DFT (LDA) predicts that the Zr2Si(100) surface [I4/mcm] (6.6 Å thin film) has a calculated band gap of 0.0 eV. Measurements on bulk Zr2Si (tetragonal, I4/mcm) find a band gap of 0 eV (metallic, no gap).
DFT-r2SCAN gives the (010) surface of Hf4CN3 [C2/m] (8.1 Å film) a work function of 3.4 eV.
DFT (LDA) predicts that a sheet of 4H-PbI2 [P63mc] (3 layers) has a calculated band gap of 2.2 eV. Experiment gives PbI2 (P63mc) an optical gap of 2.58 eV (nanostructure, 3 layers, 3 nm, 4 K, exciton photoluminescence peak wavelength).
DFT (LDA) predicts that HgCdAsI [R3m] (remark: without LO-TO splitting) has a top optical phonon of 210 cm-1.
DFT (LDA) gives the KSbSe2(001) surface [P2/c] (12.5 Å thin film) (remark: doubtful: it includes the strain energy of another functional's geometry) a surface energy of 0.2 J/m2.
WC predicts that the rhombohedral Sb(0001) surface [R-3m] (7.3 Å thin film) has a calculated band gap of 0.0 eV. Experiment gives bulk Sb (amorphous) a band gap of 0.1 eV.
DFT (LDA) gives neutral antisite Ti on the Si sublattice (TiSi) in sphene (TiCaSiO5) [C2/c] (pure-element reservoirs, 32-atom supercell) a defect formation energy of -0.2 eV.
DFT-r2SCAN gives the (10-10) surface of NiAs-type CrTe [P63/mmc] (7.0 Å film) (remark: doubtful: it includes the strain energy of another functional's geometry) a surface energy of 0.3 J/m2.